First-principles data

Na3MnCPO7 (P21/m), +1% uniaxial strain along [001] by PBE+U => total magnetic moment per atom 0.38 μB per atom
PdS2 (palladium disulfide) (P6_3/mmc, No. 194) by DFT (PBEsol) (remark: doubtful) => D(E) averaged from about 0.2 eV below to about 0.2 eV above E_F 0.300 states/eV per atom
Ti3O (P312, No. 149), -2% biaxial strain in the (0001) plane by DFT (PBEsol) => average volume per atom 12.8 Å³ per atom; vs measured: unstrained Ti3O (P-31c): volume 13.72 Å³/atom (diffraction)
Na2MgSe2 (Ibam, No. 72) by DFT (LDA) => effective mass of electrons 0.19 mₑ
ScTlS2 (P63/mmc), -1% biaxial strain in the (10-10) plane by DFT (r2SCAN) => theoretical lowest direct band-gap energy E_dir 1.861 eV
AlB2PAs2 (P3m1, No. 156) by MACE-MPA-0 (machine-learned potential) => frequency of the lowest Γ-point optical mode (negative values denote imaginary frequencies) 94.07 cm^-1
AgBiGe2P4 (I-4, No. 82), +2% biaxial strain in the (001) plane by DFT (PBE) => average volume per atom 24.1 Å³ per atom
ordered Hf0.75Zr0.25O2 (Amm2, No. 38) by SevenNet-0 (machine-learned potential) => enthalpy of formation -3.48 eV atom⁻¹
Zr2TaNbN4 (Pmm2, No. 25), +2% biaxial strain in the (001) plane by DFT (PBEsol) => D(E) averaged from about 0.2 eV below to about 0.2 eV above E_F 0.328 states/eV per atom, strain energy E_s 16.37 meV atom⁻¹, half-trace of the in-plane stress tensor (compression negative) 11.88 GPa
Nb4P2O (P-6m2, No. 187), at 8 GPa by optB88-vdW => D(E) averaged from about 0.2 eV below to about 0.2 eV above E_F 0.475 states/eV per atom
VPtNi (Imm2), -1% uniaxial strain along [100] by DFT (PBEsol) => maximum first-shell V–neighbour separation r_max 2.705 Å, mean transverse normal strain 0.293 %
NbNi9Ga2 (P4/mmm, No. 123) by WC => theoretical energy band gap 0.00 eV